[GGA-PBE] Mg2GeSiN4 [Pc]: unit-cell edge length a = 5.125 angstrom, lattice parameter b = 6.583 angstrom, cell length c = 5.421 angstrom, volumetric mass density = 3.729 g/cm³, mean nearest-neighbor separation = 1.870 angstrom, lattice parameter β (conventional cell) = 90.03 deg
[PBE+U] hexagonal Ba2Sr2Ni3F14 [P-62m, hexagonal]: unit-cell edge length a = 6.963 angstrom, cell length c = 7.370 angstrom
[GGA-PBEsol] monoclinic Ru2FeNi [C2/m, monoclinic]: unit-cell edge length a = 8.425 angstrom, lattice parameter b = 2.592 angstrom, cell length c = 4.520 angstrom, volumetric mass density = 10.83 g/cm³, mean nearest-neighbor separation = 2.542 angstrom, lattice parameter β (conventional cell) = 100.2 deg
[GGA-PBEsol] monoclinic lutetium pyrosilicate [C2/m, monoclinic]: unit-cell edge length a = 6.745 angstrom, lattice parameter b = 8.835 angstrom, cell length c = 4.741 angstrom, volumetric mass density = 6.226 g/cm³, mean nearest-neighbor separation = 1.739 angstrom, lattice parameter β (conventional cell) = 102.0 deg; vs expt.: a = 6.762, b = 8.835, c = 4.711 Å (293 K, X-ray diffraction, on the paper's own axes), density 6.23 g/cm³ (thortveitite type, monoclinic)
[PBE+D3(BJ)] monoclinic SnPtSe4 [C2/m, monoclinic], -2.4% isotropic strain within the (100) plane: unit-cell edge length a = 13.07 angstrom, lattice parameter b = 3.719 angstrom, cell length c = 6.420 angstrom, volumetric mass density = 7.627 g/cm³, mean nearest-neighbor separation = 2.549 angstrom, minimum first-shell coordination distance d_min of Se = 2.519 angstrom
[GGA-PBEsol] tetragonal LaYGa2O6 [P4/mmm, tetragonal], under 4 GPa pressure: unit-cell edge length a = 3.803 angstrom, cell length c = 7.599 angstrom, volumetric mass density = 6.999 g/cm³, mean nearest-neighbor separation = 2.050 angstrom, minimum first-shell coordination distance d_min of O = 1.876 angstrom, d_max from O to its first coordination shell = 1.924 angstrom
[GGA-PBEsol] orthorhombic LaYV2O6 [Pmn21, orthorhombic]: unit-cell edge length a = 7.655 angstrom, lattice parameter b = 5.556 angstrom, cell length c = 5.356 angstrom, volumetric mass density = 6.206 g/cm³, mean nearest-neighbor separation = 2.050 angstrom, minimum first-shell coordination distance d_min of V = 1.972 angstrom
[GGA-PBE] GeSe, sheet: unit-cell edge length a = 3.975 angstrom, lattice parameter b = 4.259 angstrom, mean nearest-neighbor separation = 2.539 angstrom, distance between the outermost atomic planes = 2.609 angstrom
[r²SCAN] InPO4 [Pnma], +1.2% uniaxial strain along [010]: unit-cell edge length a = 8.896 angstrom, lattice parameter b = 7.010 angstrom, cell length c = 4.814 angstrom, volumetric mass density = 4.641 g/cm³, mean nearest-neighbor separation = 1.621 angstrom, minimum first-shell coordination distance d_min of In = 2.059 angstrom; vs expt.: unstrained InPO4 (Cmcm): density 4.9 g/cm³
[PBE+U] MnCo2Zn7O10 [P3m1]: unit-cell edge length a = 3.303 angstrom, cell length c = 26.61 angstrom
[PBE+D3(BJ)] rhombohedral Nb2S2TeSe [R3m, rhombohedral], -1.5% isotropic strain within the (0001) plane: unit-cell edge length a = 3.371 angstrom, cell length c = 73.95 angstrom, volumetric mass density = 6.249 g/cm³, mean nearest-neighbor separation = 2.527 angstrom, minimum first-shell coordination distance d_min of Se = 2.601 angstrom, d_max from Se to its first coordination shell = 2.603 angstrom
[GGA-PBE] trigonal In2GaAlN4 [P3m1, trigonal]: unit-cell edge length a = 3.371 angstrom, cell length c = 11.04 angstrom, volumetric mass density = 5.843 g/cm³, mean nearest-neighbor separation = 2.012 angstrom
[GGA-PBEsol] CaHf2W2S6 [P4/mmm], at 10 GPa: unit-cell edge length a = 4.696 angstrom, cell length c = 8.705 angstrom, volumetric mass density = 8.280 g/cm³, mean nearest-neighbor separation = 2.455 angstrom, minimum first-shell coordination distance d_min of Ca = 3.054 angstrom, d_max from Ca to its first coordination shell = 3.320 angstrom
[GGA-PBEsol] monoclinic Nb4VC2N3 [Cm, monoclinic]: unit-cell edge length a = 10.24 angstrom, lattice parameter b = 3.085 angstrom, cell length c = 7.525 angstrom, volumetric mass density = 7.829 g/cm³, mean nearest-neighbor separation = 2.121 angstrom, lattice parameter β (conventional cell) = 119.3 deg
[GGA-PBE] TaNb3N4 [Pmm2]: unit-cell edge length a = 2.911 angstrom, lattice parameter b = 2.912 angstrom, cell length c = 10.32 angstrom, volumetric mass density = 9.783 g/cm³, mean nearest-neighbor separation = 2.225 angstrom
[PBE+D3(BJ)] SnGeSe4 [P2/m], +3% biaxial strain in the (100) plane: unit-cell edge length a = 5.592 angstrom, lattice parameter b = 3.834 angstrom, cell length c = 6.661 angstrom, volumetric mass density = 5.897 g/cm³, mean nearest-neighbor separation = 2.657 angstrom, minimum first-shell coordination distance d_min of Ge = 2.639 angstrom
[GGA-PBEsol] rhombohedral Ag2F3 [R-3c, rhombohedral]: unit-cell edge length a = 5.600 angstrom, cell length c = 16.60 angstrom, volumetric mass density = 6.028 g/cm³, mean nearest-neighbor separation = 2.272 angstrom
[r²SCAN] tetragonal Ta3W3N4 [P4mm, tetragonal], [001] axis strained uniaxially by +1.5%: unit-cell edge length a = 3.020 angstrom, cell length c = 12.92 angstrom, volumetric mass density = 16.20 g/cm³, mean nearest-neighbor separation = 2.188 angstrom, minimum first-shell coordination distance d_min of W = 2.171 angstrom, d_max from W to its first coordination shell = 2.317 angstrom
[r²SCAN] monoclinic Na2Zn2O3 [P21/c, monoclinic]: unit-cell edge length a = 5.797 angstrom, lattice parameter b = 5.870 angstrom, cell length c = 5.937 angstrom, volumetric mass density = 4.193 g/cm³, mean nearest-neighbor separation = 2.049 angstrom, lattice parameter β (conventional cell) = 118.2 deg
[r²SCAN] tetragonal magnesium titanate [P4mm, tetragonal]: unit-cell edge length a = 3.692 angstrom, cell length c = 4.549 angstrom, volumetric mass density = 3.219 g/cm³, mean nearest-neighbor separation = 1.874 angstrom; vs expt.: MgTiO3 (hexagonal, R-3): density 3.85 g/cm³ (298 K)
[r²SCAN] tetragonal CrNbF6 [I4/mmm, tetragonal], +4.5% isotropic strain within the (001) plane: unit-cell edge length a = 5.908 angstrom, cell length c = 8.390 angstrom, volumetric mass density = 2.936 g/cm³, mean nearest-neighbor separation = 2.018 angstrom, minimum first-shell coordination distance d_min of Nb = 1.911 angstrom, d_max from Nb to its first coordination shell = 2.077 angstrom; vs expt.: unstrained CrNbF6 (I4/mmm): a = 5.54, c = 8.453 Å (powder diffraction)
[GGA-PBEsol] orthorhombic aluminum titanate [Cmc21, orthorhombic], [010] axis strained uniaxially by +3%: unit-cell edge length a = 3.589 angstrom, lattice parameter b = 9.734 angstrom, cell length c = 9.510 angstrom, volumetric mass density = 3.635 g/cm³, mean nearest-neighbor separation = 1.865 angstrom, minimum first-shell coordination distance d_min of Ti = 1.840 angstrom; vs expt.: unstrained Al2TiO5 (phase not stated): density 3.67 g/cm³ (298 K, orthorhombic)
[rev-vdW-DF2] trigonal IrAsF [P3m1, trigonal], under 2 GPa pressure: unit-cell edge length a = 3.585 angstrom, cell length c = 4.296 angstrom, volumetric mass density = 9.937 g/cm³, mean nearest-neighbor separation = 2.368 angstrom, mean bond length between the Ir site and its 6 nearest neighbours = 2.377 angstrom
[GGA-PBEsol] NiO, sheet: unit-cell edge length a = 2.668 angstrom, mean nearest-neighbor separation = 1.886 angstrom, distance between the outermost atomic planes = 0.000 angstrom, minimum first-shell coordination distance d_min of O = 1.886 angstrom, d_max from O to its first coordination shell = 1.886 angstrom